DFT results

[DFT-LDA] Cu2HfAs2 [P-3m1] (remark: doubtful: it includes the strain energy of another functional's geometry): formation energy = -0.42 eV per atom
[DFT (PBEsol)] Pb3CGe2 [#119]: formation energy = 0.80 eV per atom
[r²SCAN+SOC] LaMgPtGe2 [#119]: formation energy = -0.88 eV per atom
[DFT (PBEsol)] HfZr3C4 [#221]: formation energy = -0.96 eV per atom
[DFT (PBEsol)] CaPdAuZn [#160]: formation energy = -0.56 eV per atom
[MS1] Na2HfSO6 [#148]: formation energy = -1.97 eV per atom
[DFT (PBEsol)] NiAuIn4 [P4/mmm]: formation energy = -0.20 eV per atom
[r2SCAN meta-GGA] LuZrGe4 [Pm]: formation energy = -0.62 eV per atom
[optB88-vdW] NiPtAl2 [P4/mmm]: formation energy = -0.79 eV per atom
[PET-OMat-S (machine-learned potential)] MnFe2Ni3 [#123]: formation energy = 0.01 eV per atom
[DFT (PBEsol)] AlB4N5 [#160]: formation energy = -1.16 eV per atom
[r²SCAN+D3(BJ)] Sc2YAl2N5 [#160]: formation energy = -1.76 eV per atom
[TM] Sn4S2SeTe [#12] (remark: doubtful: it includes the strain energy of another functional's geometry): formation energy = -0.42 eV per atom
[HSE06 hybrid DFT] CuAl2SeTe3 [#1]: formation energy = -0.48 eV per atom
[DFT-LDA] TaIr2In [#139]: formation energy = -0.39 eV per atom
[PET-MAD-S 1.6 (machine-learned potential)] ZrSn3S6Se2 [#166]: formation energy = -0.80 eV per atom
[rMS-RPBEl] VWCu2 [Cmmm]: formation energy = 0.23 eV per atom
[r²SCAN+D3(BJ)-ATM] Zr3As2O3 [#63]: formation energy = -2.23 eV per atom
[r2SCAN meta-GGA] CdHgSSe [R3m]: formation energy = -0.50 eV per atom
[DFT (PBEsol)] AlInGa2As3Sb [#38]: formation energy = -0.20 eV per atom
[DFT-LDA] AgAlS2 [Pna21]: formation energy = -0.88 eV per atom
[PBEsol+D3(BJ)] Na2InAlSe4 [#82] (remark: doubtful: it relaxed to a cell whose proportions differ from the given one's by over 8%): formation energy = -0.85 eV per atom
[DFT-LDA] W2SiC [#44] (remark: doubtful: it includes the strain energy of another functional's geometry): formation energy = 0.22 eV per atom
[r2SCAN meta-GGA] Mn2FeC6As6 [#162]: formation energy = 1.16 eV per atom
[HSE06 hybrid DFT] VAu [#11]: formation energy = -0.01 eV per atom
[HSE06 hybrid DFT] Ni2CuGa3 [P-3m1]: formation energy = -0.33 eV per atom
[r2SCAN meta-GGA] Hg4CdSe2Te3 [Imm2]: formation energy = -0.30 eV per atom
[MS1] Ti2MoGa [#123]: formation energy = -0.43 eV per atom
[HSE06 hybrid DFT] La2InSi [#123] (remark: doubtful: it includes the strain energy of another functional's geometry): formation energy = -0.60 eV per atom
[rMS-RPBEl] HfTiIn [P4/nmm]: formation energy = -0.01 eV per atom
[r2SCAN meta-GGA] Pt5Al3 [#65]: formation energy = -0.96 eV per atom; vs experiment: Pt5Al3 (Pbam): formation enthalpy -704 kJ/mol, or -0.9121 eV/atom (quoted from the de Boer and Pretorius compilations)
[DFT-LDA] Ba2CuZn [#160]: formation energy = -0.10 eV per atom